First-principles data

Calculations on TiPt9Cu2 (I4/mmm) (ordered I4/mmm structure with 67% unlike-atom pairs) with EAM (force field) yield a shear modulus (Hill average) of 70.58 GPa, a Young's modulus (Hill average) of 194.0 GPa, a highest zone-centre vibration of the computed cell of 267.7 cm⁻¹, an energy relative to the P4/mmm order of -1.123 meV/atom, a Poisson's ratio (Hill average) of 0.374 and a longitudinal speed of sound in a polycrystal of 4.355 km/s.
Calculations on BeTl2SiTe4 (Fmm2) with PET-OMat-S (machine-learned potential) yield a volume of 30.5 Å³ per atom.
Calculations on Mn16SnGe (C2/m) (+2.4% uniaxial strain along [010]) with HSE06 (remark: doubtful: the average over energy may be far from the value at the Fermi level itself, and can even change the other way) yield a density of states within about 0.4 eV of the Fermi level of 0.496 states/eV per atom.
With MACE-MPA-0+D3(BJ) (machine-learned potential), we obtain for Li2MgCdBi2 (P-4m2) an elastic constant C44 of 9.44 GPa, a Poisson's ratio (Hill average) of 0.377, a longitudinal speed of sound in a polycrystal of 2.737 km/s, a transverse speed of sound in a polycrystal of 1.215 km/s and an elastic Debye temperature of 139.1 K.
Calculations on Co2P2O7 (P2_1/c) with r²SCAN yield a volume of 10.7 Å³ per atom. Experiment gives it a volume of 10.95 Å³/atom (diffraction).
Calculations on Ag2TiBr6 (R-3) with HSE06 (remark: doubtful: it includes the strain energy of another functional's geometry) yield a formation energy of -0.97 eV per atom.
With AM05, we obtain for FeRh4AuGa2 (P4/mmm) (remark: doubtful: it includes the strain energy of another functional's geometry) a formation energy of -0.32 eV per atom.
With HSE12s, we obtain for CoAgPtNiAl4 (Pmmm) (remark: doubtful: it relaxed to a cell whose proportions differ from the given one's by over 8%) a density of states within about 0.2 eV of the Fermi level of 0.182 states/eV per atom, a spin polarisation near the Fermi level of -3.14 % and a largest spin moment on one atom of 1.809 μB.
Calculations on In7AsSb6 (I-4m2) with rev-vdW-DF2 (remark: doubtful: it includes the strain energy of another functional's geometry) yield a formation energy of -0.08 eV per atom.
Calculations on Mn7Co (R-3m) with PBEsol yield an elastic constant C13 of 108.6 GPa, an elastic constant C33 of 381.1 GPa, an elastic constant C44 of 60.65 GPa, a largest spin moment on one atom of 2.178 μB, a Poisson's ratio (Hill average) of 0.345 and a longitudinal speed of sound in a polycrystal of 5.857 km/s.
With LDA, we obtain for Ru7PtNi2 (P3m1) a calculated band gap of 0.00 eV.
Calculations on ordered Sc0.25In0.75N (P-43m) with PBEsol yield a Poisson's ratio (Hill average) of 0.347, a longitudinal speed of sound in a polycrystal of 5.766 km/s, a transverse speed of sound in a polycrystal of 2.787 km/s and an elastic Debye temperature of 377.4 K.
Calculations on W2TiMoS8 (P3m1) ((0001) plane strained biaxially by -1.6%) with r²SCAN+rVV10 yield a strain normal to the (0001) plane of 0.693 %.
Calculations on LiInGeS4 (I-4) with GAM (remark: doubtful) yield a hole mass (harmonic mean over directions) of 1.375 m_e.
Calculations on Sc3HfCo4 (Pmmm) ((001) plane strained biaxially by -0.75%) with MACE-MPA-0 (machine-learned potential) yield a volume of 15.2 Å³ per atom.
Calculations on MoCr2AlC2 (P6_3/mmc) with r²SCAN yield a bulk modulus of 163 GPa.